formula	space group	case	method	result	lab value
Zr₂Ga₃	Fdd2	(311)-oriented surface	r2SCAN+rVV10	surface energy 2.01 J m⁻²	-
Co3Ni9P4	P1	-	DFT-r2SCAN	ρ_calc 8.01 g/cm³; E_compound − E_competing phases 31 meV per atom; E_coh 4.74 eV atom⁻¹; N(EF) 0.51 per eV per atom	-
Be₂GeSiN₄	Pc	-	DFT-HSE06	calculated bandgap 6.07 eV	-
NaZr₂Cl₆F₂	Immm	-	r2SCAN+rVV10	net spin moment 0.00 μB/atom	-
La₅PS₄	I4/mmm	-	r2SCAN+rVV10	B0 86 GPa	-
cubic Ca₂Sn	-	-	DFT-r2SCAN	ρ_calc 3.08 g/cm³; E_compound − E_competing phases 12 meV per atom; E_coh 3.23 eV atom⁻¹	Ca2Sn (Pnma): density = 3.47 g/cm³ (single crystal, 273 K)
Na₂UTe₂O₁₀	C2/m	(100)-oriented surface	band alignment in G0W0 (on r2SCAN's bands)	G0W0 ionization potential of the most stable surface 6.70 eV; depth of the G0W0 quasiparticle conduction band edge below the vacuum level 2.20 eV	-
LaPt₂Zn₄	P4₂/mnm	(310)-oriented surface	DFT-r2SCAN	surface energy 1.21 J m⁻²	-
A15 Nb₃Ga	Pm-3n	-	DFT-r2SCAN	cell volume per atom 17.2 Å^3/atom	volume = 17.21 Å³/atom (diffraction)
ScPd	Pm-3m	neutral Pd vacancy	r2SCAN with the RPA's correction	RPA-corrected palladium vacancy formation energy 2.28 eV	-
Rh₃Pd₂	R-3m	-	r2SCAN+rVV10	E_form 0.03 eV atom⁻¹	-
Li2TcCl6	R-3	-	r2SCAN+rVV10	ρ_calc 2.84 g/cm³; E_compound − E_competing phases -40 meV per atom; E_coh 3.54 eV atom⁻¹	-